Within PBE+D3(BJ), GaAl2B3N6 (Cm) (-0.75% uniaxial strain along [010]) is found to have a lattice parameter a of 10.98 angstrom, a unit cell dimension b of 2.687 angstrom, a lattice constant c of 8.538 angstrom, a volumetric mass density of 3.761 g/cm3, a mean nearest-neighbour (NN) spacing of 1.607 angstrom and a d_min(B–first shell) of 1.448 angstrom.
Within PBE, Sn2GeSiO8 (Cmmm) (biaxially strained by +4.5% in the (001) plane) is found to have a lattice parameter a of 6.715 angstrom, a unit cell dimension b of 6.863 angstrom, a lattice constant c of 5.919 angstrom, a volumetric mass density of 5.675 g/cm3, a mean nearest-neighbour (NN) spacing of 1.921 angstrom and a d_min(Sn–first shell) of 2.041 angstrom.
Within PBE, hexagonal WO3 (P6/mmm) (P = 20 GPa) is found to have a lattice parameter a of 7.194 angstrom, a lattice constant c of 3.737 angstrom, a volumetric mass density of 6.895 g/cm3, a mean nearest-neighbour (NN) spacing of 1.871 angstrom, a d_min(W–first shell) of 1.869 angstrom and a longest W–X distance (X = first-shell neighbor) of 1.873 angstrom. As measured, WO3 (P21/c) at ambient pressure has a density of 7.16 g/cm³. As measured, WO3 (P6/mmm) at ambient pressure has a = 7.298, c = 3.899 Å (diffraction).
Within PBE, FeSi-type RuSi (P213) (P = 3 GPa) is found to have a lattice parameter a of 4.714 angstrom, a volumetric mass density of 8.190 g/cm3, a mean nearest-neighbour (NN) spacing of 2.387 angstrom, a d_min(Ru–first shell) of 2.387 angstrom, a longest Ru–X distance (X = first-shell neighbor) of 2.888 angstrom and a volume change of -1.400 %. In the lab, RuSi (FeSi type, P213) at ambient pressure shows a density of 8.25 g/cm³. In the lab, RuSi (cubic, T^4, P213) at ambient pressure shows a = 4.7 Å.
Within PBEsol, Sc2GaIn3N6 (Cm) (-2% biaxial strain in the (100) plane) is found to have a lattice parameter a of 14.25 angstrom, a unit cell dimension b of 3.159 angstrom, a lattice constant c of 6.246 angstrom, a volumetric mass density of 7.134 g/cm3, a mean nearest-neighbour (NN) spacing of 2.206 angstrom and a d_min(In–first shell) of 2.216 angstrom.
Mn2GaAlO5 (P63/mmc) was studied in PBE+U, where its lattice parameter a equals 3.232 angstrom and its lattice constant c equals 23.38 angstrom.
Within PBEsol, InGa5As6 (Pmm2) is found to have a lattice parameter a of 4.050 angstrom, a unit cell dimension b of 12.18 angstrom, a lattice constant c of 5.723 angstrom, a volumetric mass density of 5.368 g/cm3, a mean nearest-neighbour (NN) spacing of 2.464 angstrom and a d_min(As–first shell) of 2.443 angstrom.
ordered Cd0.5Zn0.5Se (P3m1) ([0001] axis strained uniaxially by +1.5%) was studied in PBEsol, where its lattice parameter a equals 4.105 angstrom, its lattice constant c equals 6.940 angstrom, its volumetric mass density equals 5.504 g/cm3, its mean nearest-neighbour (NN) spacing equals 2.499 angstrom, its d_min(Se–first shell) equals 2.451 angstrom and its longest Se–X distance (X = first-shell neighbor) equals 2.639 angstrom.